ordered Sn0.2Si0.3Ge0.5 [I-4m2], aluminum substituting for silicon (Al_Si) (site 1 of 2), 1 out of 9 by DFT-PBE (remark: doubtful: it includes the strain energy of another functional's geometry) -> substitution energy E_sub 0.05 eV
PtPdSe4(010) surface [P21/c], film thickness 5.9 Å by HSE06@PBE -> electron affinity χ 4.16 eV
Sn5Ge [P1], Sb substituting for Sn (site 8 of 10), 1 in 20 by DFT-r2SCAN -> mean density of states in a window of roughly ±0.4 eV centred on E_F 0.134 states/eV per atom
Y3Pd4 [R-3], neutral missing palladium atom (v_Pd) (site 2 of 3), 28 atoms/cell by BLYP -> mean density of states in a window of roughly ±0.4 eV centred on E_F 0.584 states/eV per atom
ruthenium(111) surface [Fm-3m], film thickness 6.5 Å by DFT-PBEsol -> γ_surf 2.63 J m⁻²
gray tin (tin), (110) surface, 9.4 Å thick hydrogen-passivated film by DFT-PBE -> E_vac − E_VBM 4.59 eV
BiSbSeTe2 [C2/m], isolated sheet, 1-layer by DFT (LDA) (remark: doubtful: it includes the strain energy of another functional's geometry) -> ΔE_f -0.17 eV per atom
rock-salt CaS [Fm-3m], (110) surface, 10.0 Å film by DFT-PBEsol -> electron affinity χ 2.46 eV
chalcopyrite copper indium sulfide(110) surface, film thickness 5.9 Å by DFT-PBE -> E_vac − E_VBM 5.22 eV [experimental value: CuInS2 (I-42d): ionisation energy 5.05 eV]
ThCoGa4 [Cmcm], (110) surface, 8.0 Å film by DFT-r2SCAN -> γ_surf 1.41 J m⁻²
SiO2 [Pna21], neutral O interstitial, 24-atom cell, O-rich by DFT-PBE -> defect formation enthalpy ΔH_f 1.89 eV
Ta5TiC6 [Cmmm] by DFT-PBE (remark: doubtful) -> mean density of states in a window of roughly ±0.4 eV centred on E_F 0.303 states/eV per atom
ordered Sc2SeTe0.5S1.5, isolated sheet by DFT-PBE (remark: doubtful) -> E_vac − E_VBM 5.64 eV
alpha-germanium selenide [Pnma], isolated sheet, 2-layer by rev-vdW-DF2 -> electron affinity χ 3.72 eV [experimental value: GeSe (Pnma): electron affinity 4.27 eV (ionisation energy less the band gap)]
rock-salt NaBr [Fm-3m], (001) surface, 15.1 Å film by HSE06@PBE -> electron affinity χ 2.00 eV [experimental value: NaBr (Fm-3m): electron affinity 0.4 eV (experimental parameter quoted from the review by Poole et al.)]
Mn2NH [R-3m], neutral missing hydrogen atom (v_H), 28-atom supercell, referenced to the pure elements by PET-OMat-S (machine-learned potential) -> defect formation enthalpy ΔH_f 0.14 eV